DFT results

| Crystal | Symmetry | System | Theory | Remark | Result | expt. |
|---|---|---|---|---|---|---|
| Pb<sub>2</sub>SbBr | P3m1 | +1.5% biaxial strain parallel to (0001) | DFT (LDA) | - | electron effective mass 0.36 electron masses | - |
| ZrIr2 | Fd-3m | - | MACE-MPA-0 (machine-learned potential) | - | formation energy -0.7 eV per atom | - |
| Sn2Ge2SeS2Te | Pm | -0.8% uniaxial strain along [001] | rev-vdW-DF2 | - | energy relative to the unstrained cell 0.266 meV/atom; uniaxial stress, positive in tension -0.352 GPa | - |
| Pd<sub>4</sub>SiGe | P-6m2 | P = 3 GPa | MACE-MPA-0 (machine-learned potential) | - | volume 15 Å³ per atom | - |
| WMo<sub>3</sub>Te<sub>8</sub> | Imm2 | - | optB88-vdW | - | volume 27 Å³ per atom | - |
| gallium monotelluride | - | 2D sheet | DFT-PBEsol | - | ionization energy 5.3 eV | - |
| Ge<sub>3</sub>Si<sub>7</sub> | Imm2 | +1.6% biaxial strain parallel to (001) | DFT-PBEsol | - | energy relative to the unstrained cell 5.070 meV/atom; mean in-plane stress, positive in tension 2.394 GPa | - |
| antiperovskite ZnCNi<sub>3</sub> | - | +3% biaxial strain parallel to (001) | SCAN | - | calculated band gap 0.0 eV | - |
| MoSSe | P-3m1 | -4.5% (0001) biaxial strain, out-of-plane dimension fixed | GFN1-xTB (tight binding) | doubtful: it relaxed to a cell whose proportions differ from the given one's by over 8% | energy relative to the unstrained cell 44.79 meV/atom; mean in-plane stress, positive in tension -9.091 GPa | - |
| tetragonal PbTiO3 | P4mm | - | DFT-PBEsol | - | formation energy -2.4 eV per atom | formation enthalpy = -1191 kJ/mol (single crystal, 298 K, Knudsen effusion mass spectrometry with DSC heat capacities) |
| RuCoB | Fmmm | keeping the FeCoB lattice | DFT (LDA) | - | magnetic moment 0.3 μB per atom | - |
| boron nitride | P6<sub>3</sub>/mmc | - | optB88-vdW | doubtful | hole mass (harmonic mean over directions) 1.173 m_e | - |
| Ru<sub>4</sub>SiGe | P-6m2 | - | optB86b-vdW | - | density of states within about 0.2 eV of the Fermi level 1.358 states/eV per atom; spin polarisation near the Fermi level -18.35 %; largest spin moment on one atom 0.394 μB | - |
| KGaSiO<sub>4</sub> | P6<sub>3</sub> | - | SevenNet-l3i5 (machine-learned potential) | - | formation energy -2.3 eV per atom | - |
| Si<sub>5</sub>C<sub>3</sub> | R3m | P = 2 GPa | DFT-PBEsol | - | density of states within about 0.2 eV of the Fermi level 0.290 states/eV per atom | - |
| Zr3SSe5 | - | sheet, on the lattice of Pt3SSe5 | DFT (LDA) | doubtful | electron affinity 5.5 eV | - |
| NaPt<sub>2</sub>S<sub>3</sub> | R-3m | - | HSE06@PBE | - | calculated band gap 1.9 eV | - |
| DyNi6Ga6 | P6/mmm | - | DFT-PBE | - | lattice constant a 5.045 Å; lattice constant c 8.184 Å | - |
| GeSiO<sub>4</sub> | Cmmm | ε = +2% along [100], all other strain components zero | DFT-PBEsol | - | lowest optical phonon at the zone centre (negative if imaginary) 190.4 cm⁻¹; mean electronic relative permittivity 3.931 | - |
| NbNO<sub>5</sub> | P4/nmm | - | MACE-MPA-0 (machine-learned potential) | - | bulk modulus 121 GPa | - |
| Na2H3CO4F | P21/m | +2% biaxial strain in the (010) plane | DFT-r2SCAN | - | energy relative to the unstrained cell 2.218 meV/atom; mean in-plane stress, positive in tension 2.223 GPa | - |
| SnSiC<sub>2</sub> | P3m1 | under uniaxial strain of -1.5% in the [1-100] direction | DFT-PBEsol | - | calculated band gap 0.7 eV | - |
| TiVO4 | Pc | - | DFT-PBEsol | - | shortest distance from Ti to its first shell of neighbours 1.857 Å; longest distance from Ti to its first shell of neighbours 2.108 Å | - |
| NdZnSbO | P4/nmm | - | MACE-MPA-0 (machine-learned potential) | - | volume 21 Å³ per atom | - |
| Li<sub>2</sub>Ca<sub>2</sub>SbAs | Pmm2 | - | DFT-PBE | - | formation energy -0.8 eV per atom | - |
| L10 NiFe | - | +2% (001) biaxial strain, out-of-plane dimension fixed | DFT-PBEsol | - | magnetic moment 1.6 μB per atom | unstrained Fe0.5Ni0.5 (alloy, Fm-3m): saturation moment per atom = 1.65 μB (magnetisation) |
| HfTaNbZrO8 | Cmm2 | - | DFT-r2SCAN | - | longest distance from Ta to its first shell of neighbours 2.015 Å | - |
| Y<sub>2</sub>HfZrO<sub>7</sub> | Cm | keeping the Y<sub>2</sub>HfGeO<sub>7</sub> lattice | PW91 | - | electron effective mass 0.51 electron masses | - |
| AuPdSn<sub>2</sub> | P-3m1 | - | DFT-r2SCAN | - | density of states within about 0.2 eV of the Fermi level 0.322 states/eV per atom; mean Fermi velocity 10.25 10⁵ m/s | - |
| BiSb<sub>3</sub>SeTe<sub>5</sub> | R3m | under uniaxial strain of -0.75% in the [001] direction | PET-MAD-S 1.6+D3(BJ) (machine-learned potential) | - | volume 32 Å³ per atom | - |
| TiIrSi | Pnma | - | DFT-PBE | - | volume 15 Å³ per atom | - |
| ZnSnO<sub>2</sub> | I4mm | - | PBE+D3(BJ) | - | volume 16 Å³ per atom | - |